Computed values

We ran DFT-r2SCAN on K6Hg3O [C2/m] (at 3 GPa) and found that its volume is 29 Å³ per atom.

When Ni2Ga2Sn [P-3m1] (-4.5% biaxial strain in the (0001) plane) is calculated with DFT (LDA), the volume is 14 Å³ per atom.

When Ru2Al3 [I4/mmm] is calculated with DFT-PBEsol, the volume is 13 Å³ per atom.

When PtSe2I6 [P-1] is calculated with HSE06+D3(BJ), the volume is 34 Å³ per atom.

When La2GaGe3 [C2] is calculated with r2SCAN+SOC, the volume is 24 Å³ per atom.

When Cs2PoBrCl5 [I4mm] is calculated with r2SCAN+D3(BJ)-ATM, the volume is 33 Å³ per atom.

When CaTlO6I [P312] is calculated with DFT-r2SCAN, the volume is 14 Å³ per atom.

When Ta3VGa4 [Cm] is calculated with SevenNet-0 (machine-learned potential), the volume is 16 Å³ per atom.

We ran BEEF-vdW on CuSbSn [P4/nmm] and found that its volume is 24 Å³ per atom.

When Pd3CuZn2 [P4/mmm] is calculated with MACE-MPA-0 (machine-learned potential), the volume is 14 Å³ per atom.

When Hf3C2N [P-3m1] is calculated with DFT-HSE06, the volume is 12 Å³ per atom.

When ZrNiCuAl [P-6m2] is calculated with DFT-r2SCAN, the volume is 15 Å³ per atom.

We ran DFT-PBEsol on Ti3MoIr2 [Cmmm] and found that its volume is 15 Å³ per atom.

When Sr2MgAs2 [Cmc2_1] is calculated with DFT-r2SCAN, the volume is 29 Å³ per atom.

When Na2HgSiSe4 [I-42m] is calculated with vdW-DF3-opt2, the volume is 28 Å³ per atom.

When ZrTaZn4 [F-43m] is calculated with MACE-MPA-0 (machine-learned potential), the volume is 16 Å³ per atom.

When SrAlZn2Ga [Imm2] is calculated with SOGGA11, the volume is 22 Å³ per atom.

We ran Stillinger-Weber (force field) on Zn4SSeTe2 [R3m] and found that its volume is 25 Å³ per atom.

We ran optB88-vdW on Hf2Rh [P-3m1] and found that its volume is 18 Å³ per atom.

When LiN3 [C2/m] is calculated with rMS-RPBEl, the volume is 12 Å³ per atom.

We ran DFT-r2SCAN on Al3P2As [P3m1] (-0.75% uniaxial strain along [1-100]) and found that its volume is 21 Å³ per atom.

When Y3AlN [Pm-3m] is calculated with optB86b-vdW, the volume is 21 Å³ per atom.

Measurements on MoNi4 (I4/m) find a volume of 11.66 Å³/atom (diffraction). When MoNi4 [I4/m] is calculated with DFT-HSE06, the volume is 11 Å³ per atom.

When Pb2HgSSe2 [Imm2] is calculated with DFT-PBEsol, the volume is 26 Å³ per atom.